Simulation summary

crystal  space group  case  experiment  functional  remark  result
SbTeCl  No. 156  atomically thin sheet, layer count 1  -  HISS+SOC  doubtful  ionization energy 7.36 eV
CaCdC2O6  No. 148  Ag at the Ca position, 1 out of 4  -  SCAN+rVV10  doubtful: it includes the strain energy of another functional's geometry  substitution energy 8.03 eV
Li2Ba2ThS5  No. 12  -  -  hybrid DFT (HSE06)  -  calculated band gap 2.76 eV
YSc2GaN4  No. 6  Mg at the Sc position (site 2 of 2), 1 out of 8  -  AM05  doubtful  net spin moment of the cell 0.411 μB; largest spin moment on one atom 0.057 μB
Fr2RbGaF6  No. 225  Ge at the Ga position, 1 out of 4  -  SCAN+rVV10  -  net spin moment of the cell 0.998 μB; largest spin moment on one atom 0.405 μB
LaVNiP2  I-4m2  (100) surface, 3.8 Å film  -  DFT (r2SCAN)  -  mean distance to the nearest neighbour 2.373 Å; distance between the film's outermost nuclei 4.493 Å; shortest distance between two atoms 2.170 Å
ordered AlAs0.4Sb0.6  No. 8  -  -  OFR2  doubtful: it includes the strain energy of another functional's geometry  formation energy -0.32 eV/atom
Ti2CAs  No. 166  (11-20) face, 6.3 Å thick  -  hybrid DFT (HSE06)  -  density of states within about 0.2 eV of the Fermi level 0.360 states/eV per atom
ordered W0.375Mo0.625  No. 25  -  -  hybrid DFT (HSE06)  -  formation energy 0.00 eV/atom
Mg7Zn  P-6m2  -  -  SCAN+rVV10  doubtful  density of states within about 0.4 eV of the Fermi level 0.315 states/eV per atom
ordered Ba2InTe2.5Se1.5  No. 1  -  -  DFT (r2SCAN)  -  formation energy -1.43 eV/atom
PdCu4Sb  No. 216  Pt at the Cu position, 1 out of 16  -  DFT (r2SCAN)  -  density of states within about 0.4 eV of the Fermi level 0.410 states/eV per atom
Mg2Au4Sn  No. 12  Ag at the Au position (next to 8 Au and 6 Mg), 1 out of 24  -  MS0  doubtful: it includes the strain energy of another functional's geometry  substitution energy 0.15 eV
InBSb2  No. 156  (11-20) face, 4.0 Å thick  -  DFT (r2SCAN)  -  surface energy 0.20 J/m2
Hf2TiSiC4  No. 156  (11-20) face, 8.5 Å thick  -  DFT (r2SCAN)  -  surface energy 1.69 J/m2
Fe2Co3Cu3  No. 115  Ni at the Co position (next to 4 Co, 4 Cu and 4 Fe), with 8.33% nickel  -  DFT (PBEsol)  -  density of states within about 0.4 eV of the Fermi level 0.811 states/eV per atom; spin polarisation near the Fermi level -56.39 %; net spin moment of the cell 39.41 μB; largest spin moment on one atom 2.649 μB
BaTiH4  No. 166  neutral H vacancy defect (9-fold site), 42-atom host supercell  -  HISS  doubtful: the cells may differ in a second way, such as a distortion that only some of them made, so their differences needn't come from the stated change  density of states within about 0.4 eV of the Fermi level 0.215 states/eV per atom
monoclinic YNbO4  -  Bi at the Nb position, 1 out of 4  -  WC  doubtful: it includes the strain energy of another functional's geometry  substitution energy 7.86 eV
La3Pd2Sn4  No. 12  (010) face, 7.0 Å thick  -  DFT (r2SCAN)  -  density of states within about 0.2 eV of the Fermi level 0.897 states/eV per atom
NdTeCl  -  (001) film, about 8 Å thick, with S for the outermost Te  -  DFT (PBEsol)  -  ionization energy 5.53 eV
Yb4Rh7As6  No. 229  neutral Yb vacancy defect, 34-atom host supercell  -  DFT (PBEsol)  doubtful  density of states within about 0.4 eV of the Fermi level 2.946 states/eV per atom; spin polarisation near the Fermi level -23.84 %; net spin moment of the cell 1.881 μB
RuPdGa2  P4/mmm  (110) surface, 4.3 Å film  -  DFT (PBEsol)  -  work function 4.84 eV
CdMn2Br6  No. 162  atomically thin sheet, 2 ML  -  hybrid DFT (HSE06)  -  ionization energy 7.38 eV
Pb2Bi2AsPO10  No. 1  -  -  MACE-MPA-0 (machine-learned potential)  -  shear modulus (Hill average) 22.53 GPa; Young's modulus (Hill average) 55.83 GPa; highest zone-centre vibration of the computed cell 938.9 cm⁻¹; energy of mixing from PbBiPO5 and PbBiAsO5 in the P-1 structure 1.771 meV/atom; Poisson's ratio (Hill average) 0.239; longitudinal speed of sound in a polycrystal 3.095 km/s
CrZnSF5  No. 1  Hg at the Zn position (4-fold site), 1 out of 4  -  DFT (r2SCAN)  -  lattice constant a 6.060 Å; lattice constant b 7.043 Å; lattice constant c 7.198 Å; mean distance from the doped site to its 4 nearest neighbours 2.334 Å; change in volume per atom 1.095 %
HfCuGe2  No. 129  -  -  DFT (r2SCAN)  -  lattice constant a 3.765 Å; lattice constant c 9.103 Å
ordered AlP0.2Sb0.8  No. 8  As at the P position, 1 out of 5  -  hybrid DFT (HSE06)  doubtful: it includes the strain energy of another functional's geometry  substitution energy 0.00 eV
ordered Na0.25Li0.75O  No. 12  -  -  evGW@r2SCAN  -  calculated band gap 7.04 eV
Ca2CdAs2  No. 36  -  volume = 25.44 Å³/atom (296 K, diffraction)  hybrid DFT (HSE06)  -  volume 25.7 Å³/atom
V2Pd3  No. 63  (100) face, 13.5 Å thick  -  MS-B86bl  -  net magnetic moment 0.71 μB/atom
AmCl3  P63/m  (0001) surface, 8.2 Å film  -  DFT (r2SCAN)  doubtful: it includes the strain energy of another functional's geometry  surface energy 0.23 J/m2
Ca2Al2O5  Ima2  Pd substituting for Ca, 12.5% Pd  -  DFT (PBEsol)  doubtful  calculated widest gap near the Fermi level 1.752 eV